First-principles data

| formula | symmetry | system | experimental value | theory | remark | result |
|---|---|---|---|---|---|---|
| CuPt-type Ga0.5In0.5As | - | - | - | r²SCAN | without LO-TO splitting | top zone-centre optical mode 253 cm-1 |
| FeSi-type RuSi | P213 | - | - | PET-OMat-S (machine-learned potential) | - | polycrystalline longitudinal sound velocity 6.165 km/s; polycrystalline shear wave velocity 3.276 km/s; Debye temperature Θ_D from the average sound velocity 460.5 K |
| tetragonal SiTi | I-4m2, no. 119 | - | SiTi (orthorhombic, Pnma): formation enthalpy -39.2 kcal/mol | r²SCAN | doubtful: it includes the strain energy of another functional's geometry | formation enthalpy -0.28 eV per atom |
| vacancy-ordered double perovskite Cs2MoCl6 | - | - | - | r²SCAN | - | magnetic moment 0.22 μB/atom |
| tetragonal IrRhNiAl3 | P4mm, no. 99 | - | - | PET-OMat-S (machine-learned potential) | - | Hill shear modulus 86.08 GPa; Young's modulus (Voigt–Reuss–Hill average) 224.4 GPa; elastic stiffness c11 287.1 GPa; elastic stiffness c12 126.2 GPa; elastic stiffness c13 161.8 GPa; elastic stiffness c33 237.4 GPa |
| tetragonal HfZr2NbO8 | P-4m2, no. 115 | -3% biaxial strain in the (110) plane, other dimensions held | - | GGA-PBEsol | - | energy relative to the unstrained structure 32.89 meV per atom; mean biaxial stress (tension positive) -17.23 GPa |
| monoclinic Al2GeSiO7 | Cm, no. 8 | +1% biaxial strain in the (001) plane, other dimensions held | - | GGA-PBE | - | computed band-gap energy 3.37 eV |
| orthorhombic SnSi2O6 | C222, no. 21 | +2% uniaxial strain along [010] | - | LDA | - | d_max from O to its first coordination shell 1.606 angstrom; ⟨ε_⊥⟩ -0.665 % |
| monoclinic AlGaHfMoO8 | Cm, no. 8 | +1.2% biaxial strain in the (010) plane | - | GGA-PBEsol | - | mean atomic volume 12.4 A^3/atom |
| PdTa2S5 | - | 2D sheet, on the lattice of PdTa2Se5 | - | r²SCAN | - | valence band maximum below the vacuum level 5.94 eV |
| Ca2LaGeP | P4mm | - | - | PBEsol+D3(BJ) | - | mean atomic volume 30.1 A^3/atom |
| tetragonal ordered Mg0.5Zn0.5Te | P-4m2, no. 115 | +1% biaxial strain in the (001) plane | - | GGA-PBEsol | - | a-axis length 4.445 angstrom; lattice parameter c 6.248 angstrom; mass density 4.640 g cm⁻³; avg. NN distance r_NN 2.688 angstrom; shortest Zn nearest-neighbour distance 2.659 angstrom; d_max from Zn to its first coordination shell 2.659 angstrom |
| Ba3CdV2O9 | P-3m1 | - | - | r²SCAN | - | largest atomic spin magnetic moment 0.000 μ_B |
| rock-salt SnS | - | +1% biaxial strain in the (001) plane | - | SevenNet-l3i5 (machine-learned potential) | - | energy relative to the unstrained structure 2.090 meV per atom; mean biaxial stress (tension positive) 1.313 GPa |
| Al5P4As | I-4 | -3% biaxial strain in the (001) plane | - | HSE06@PBE | - | computed smallest direct gap 2.308 eV |
| hexagonal SiC | P-6m2, no. 187 | +2.4% biaxial strain in the (0001) plane | unstrained SiC (cubic, F-43m): smallest direct gap 6.0 eV (300 K) | LDA | - | computed smallest direct gap 1.468 eV |
| tetragonal HfCrC2 | P4/mmm, no. 123 | - | - | GGA-PBEsol | not the ground state | DOS within ~0.2 eV of E_F 0.568 states/eV per atom; avg. Fermi velocity v_F 3.098 10⁵ m/s; spin polarization near E_F 50.91 %; Hill shear modulus 166.1 GPa; Young's modulus (Voigt–Reuss–Hill average) 407.1 GPa; elastic stiffness c11 475.2 GPa |
| alpha-SnSe | Pnma | -1.2% biaxial strain in the (100) plane | unstrained SnSe (orthorhombic (GeS-type, Pnma)): smallest direct gap 1.07 eV (single crystal, 20 K, photoreflectance) | GW (G0W0@PBE) | - | computed smallest direct gap 0.818 eV |
| Ge2CO2 | - | sheet, +1.5% biaxial strain in its plane | - | PBE+D3 | - | electron affinity χ 6.21 eV |
| rhombohedral Ta2RuNiSi2 | R-3m, no. 166 | on the lattice of Hf2RuNiSi2 | - | LDA | - | DOS within ~0.2 eV of E_F 0.488 states/eV per atom |
| In3Al2As2Sb3 | R3m | +2% biaxial strain in the (0001) plane | - | GGA-PBE | - | mean atomic volume 32.0 A^3/atom |
| orthorhombic ordered Ge0.25Si0.75O2 | Pmmm, no. 47 | +1.5% shear strain between [001] and [100] | - | SevenNet-l3i5 (machine-learned potential) | - | minimum optical phonon frequency ω_min at the Γ point (imaginary modes negative) 191.3 cm-1 |
| tetragonal NiPb3P4 | I-42m, no. 121 | -2% biaxial strain in the (100) plane | - | GGA-PBE | - | DOS within ~0.2 eV of E_F 0.279 states/eV per atom; energy relative to the unstrained structure 4.373 meV per atom; mean biaxial stress (tension positive) -1.332 GPa |
| trigonal C5Si | P3m1, no. 156 | - | - | GW (G0W0@PBEsol) | - | computed band-gap energy 2.31 eV |